Calculated properties

[GGA-PBEsol] TlBPAs (R3m), Ge substituting for As, 25% Ge: lattice constant a = 3.695 Å, unit-cell parameter c = 19.68 Å, doped-site bond distance d_avg, averaged over the 3 nearest neighbours = 2.189 Å, lattice volume change on a per-atom basis = -1.643 %
[GGA-PBE] orthorhombic ordered AlAs₀.₇₅Sb₀.₂₅ (Amm2), Ge at the Sb position (GeSb), 25% Ge: lattice constant a = 4.070 Å, cell parameter along the b axis = 8.290 Å, unit-cell parameter c = 11.76 Å, doped-site bond distance d_avg, averaged over the 4 nearest neighbours = 2.473 Å, lattice volume change on a per-atom basis = -1.382 %
[GGA-PBEsol] monoclinic GeSi₂N₄ (Pm): lattice constant a = 7.742 Å, cell parameter along the b axis = 2.967 Å, unit-cell parameter c = 7.771 Å
[GGA-PBE] Ta9Co2S6 (P-62m): lattice constant a = 10.28 Å, unit-cell parameter c = 3.346 Å, density = 10.52 g/cm³, mean NN distance = 2.463 Å, average nearest-neighbor distance around Co (CN = 6) = 2.485 Å
[r²SCAN+rVV10] trigonal ordered W₀.₂₅Mo₀.₇₅Se₀.₅Te₁.₅ (P3m1): lattice constant a = 3.479 Å, unit-cell parameter c = 27.85 Å
[GGA-PBEsol] tetragonal ordered Sc₀.₆In₀.₂Al₀.₂N (I4mm): lattice constant a = 3.150 Å, unit-cell parameter c = 22.23 Å, density = 5.220 g/cm³, mean NN distance = 2.130 Å, smallest interatomic separation = 2.021 Å
[GGA-PBE] rhombohedral LaAgO₂ (R3̄m), Hf at the La position (HfLa), 1 in 7: lattice constant a = 3.745 Å, unit-cell parameter c = 18.82 Å, doped-site bond distance d_avg, averaged over the 6 nearest neighbours = 2.127 Å, lattice volume change on a per-atom basis = -3.324 %
[GGA-PBEsol] G-phase Zr₆Co₇Al₁₆: lattice constant a = 11.94 Å
[GGA-PBE] hexagonal ordered Ge₁.₅Sn₁.₅N₄ (P6̄): lattice constant a = 8.512 Å, unit-cell parameter c = 3.278 Å, density = 5.538 g/cm³, mean NN distance = 1.914 Å, average nearest-neighbor distance around N (CN = 3) = 1.963 Å
[r2SCAN meta-GGA] monoclinic ordered Ge₀.₁₂₅Si₀.₈₇₅ (Pm), B at the Si position (BSi) (site 1 of 7), 1 in 28: lattice constant a = 6.324 Å, cell parameter along the b axis = 3.801 Å, unit-cell parameter c = 6.609 Å, doped-site bond distance d_avg, averaged over the 4 nearest neighbours = 2.084 Å, lattice volume change on a per-atom basis = -2.822 %
[GGA-PBE] trigonal Ag₅Pb₂O₆ (P3̄1m), As at the Pb position (AsPb), 16.7% As: lattice constant a = 5.999 Å, unit-cell parameter c = 6.465 Å, doped-site bond distance d_avg, averaged over the 6 nearest neighbours = 1.927 Å, lattice volume change on a per-atom basis = -2.448 %
[GGA-PBEsol] CoNi2Si6 (Immm): lattice constant a = 3.779 Å, cell parameter along the b axis = 5.350 Å, unit-cell parameter c = 11.32 Å, density = 5.005 g/cm³, mean NN distance = 2.302 Å, average nearest-neighbor distance around Ni (CN = 8) = 2.321 Å
[GGA-PBEsol] YAgTe2 (P-421m): lattice constant a = 6.923 Å, unit-cell parameter c = 4.702 Å, density = 6.660 g/cm³, mean NN distance = 2.887 Å, smallest interatomic separation = 2.861 Å [expt.: a = 7.126 Å, density 6.45 g/cm³ (tetragonal, AgGdTe2 type, X-ray)]
[GGA-PBEsol] LiCuClBr (P3m1): lattice constant a = 3.872 Å, unit-cell parameter c = 6.415 Å, density = 3.704 g/cm³, mean NN distance = 2.358 Å, smallest interatomic separation = 2.325 Å
[r2SCAN meta-GGA] O3-type sodium chromium disulfide, P at the S position (PS), 25% P: lattice constant a = 3.526 Å, unit-cell parameter c = 19.85 Å, doped-site bond distance d_avg, averaged over the 3 nearest neighbours = 2.487 Å, lattice volume change on a per-atom basis = 0.171 %
[GGA-PBEsol] trigonal diplatinum silicide (P31m): lattice constant a = 6.489 Å, unit-cell parameter c = 3.546 Å
[GGA-PBE] VCoSi, (110) thin film, about 12 Å thick (on the ordered crystal's own axes): lattice constant a = 3.830 Å, cell parameter along the b axis = 5.417 Å, mean NN distance = 2.294 Å, thickness t measured between outermost atomic centres = 9.498 Å
[GGA-PBEsol] orthorhombic CuIrAl (Pmmm): lattice constant a = 2.781 Å, cell parameter along the b axis = 4.107 Å, unit-cell parameter c = 4.218 Å
[GGA-PBE] InGaAl2P4 (P-4m2), Bi substituting for P (next to 2 Al and 2 Ga), 12.5% Bi: lattice constant a = 4.048 Å, unit-cell parameter c = 11.44 Å, doped-site bond distance d_avg, averaged over the 4 nearest neighbours = 2.663 Å, lattice volume change on a per-atom basis = 5.778 %
[GGA-PBEsol] monoclinic CoCu₄ (C2/m): lattice constant a = 8.331 Å, cell parameter along the b axis = 2.472 Å, unit-cell parameter c = 6.163 Å, β angle of the conventional unit cell = 118.8 deg
[GGA-PBEsol] tetragonal CoCuAl₄ (P4/mmm): lattice constant a = 3.994 Å, unit-cell parameter c = 5.736 Å, density = 4.181 g/cm³, mean NN distance = 2.433 Å, average nearest-neighbor distance around Co (CN = 8) = 2.419 Å
[GGA-PBE] orthorhombic ordered Hf₀.₂₅Zr₀.₇₅O₂ (Amm2): lattice constant a = 3.612 Å, cell parameter along the b axis = 7.222 Å, unit-cell parameter c = 10.54 Å
[GGA-PBEsol] Sn2GeSiO8 (C2), Sb substituting for Sn, 1 in 4: lattice constant a = 6.732 Å, cell parameter along the b axis = 7.309 Å, unit-cell parameter c = 7.832 Å, doped-site bond distance d_avg, averaged over the 4 nearest neighbours = 1.997 Å, lattice volume change on a per-atom basis = 1.564 %
[GGA-PBE] rhombohedral InAlO₃ (R32), W at the In position (WIn), 1 in 8: lattice constant a = 5.240 Å, unit-cell parameter c = 13.71 Å, doped-site bond distance d_avg, averaged over the 6 nearest neighbours = 2.133 Å, lattice volume change on a per-atom basis = -0.406 %
[GGA-PBE] Ta3NbC4 (Pm-3m): lattice constant a = 4.479 Å
[r2SCAN meta-GGA] monoclinic ordered Sn₀.₃Ge₀.₄Si₀.₃ (Cm), P at the Si position (PSi) (site 2 of 3), 1 in 9 (remark: doubtful: the k-mesh, or the interpolation on it, may be too coarse): lattice constant a = 13.72 Å, cell parameter along the b axis = 4.186 Å, unit-cell parameter c = 10.17 Å, lattice volume change on a per-atom basis = 1.050 %
[GGA-PBEsol] trigonal Ga₃P₂As (P3m1), Si at the P position (SiP) (site 2 of 2), 1 in 8: lattice constant a = 3.897 Å, unit-cell parameter c = 9.598 Å, doped-site bond distance d_avg, averaged over the 4 nearest neighbours = 2.375 Å, lattice volume change on a per-atom basis = 0.645 %
[GGA-PBEsol] fluorite-type PtGa₂: lattice constant a = 5.930 Å, density = 10.66 g/cm³, mean NN distance = 2.568 Å, smallest interatomic separation = 2.568 Å [expt.: a = 5.923 Å (cubic)]
[GGA-PBEsol] tetragonal tungsten trioxide (P4/nmm): lattice constant a = 5.338 Å, unit-cell parameter c = 3.913 Å [expt.: a = 5.25, c = 3.915 Å (α (tetragonal), phase stable 720 to 900 C)]
[GGA-PBEsol] orthorhombic MoNiCuAl (Pmmm): lattice constant a = 3.657 Å, cell parameter along the b axis = 3.697 Å, unit-cell parameter c = 3.798 Å
[GGA-PBEsol] rhombohedral ordered SnSi₁.₅Ge₀.₅C₂ (R3m): lattice constant a = 3.402 Å, unit-cell parameter c = 43.01 Å, density = 5.111 g/cm³, mean NN distance = 2.019 Å, smallest interatomic separation = 1.853 Å
[GGA-PBE] trigonal ordered In₀.₅Al₀.₅P (P3m1): lattice constant a = 4.042 Å, unit-cell parameter c = 6.656 Å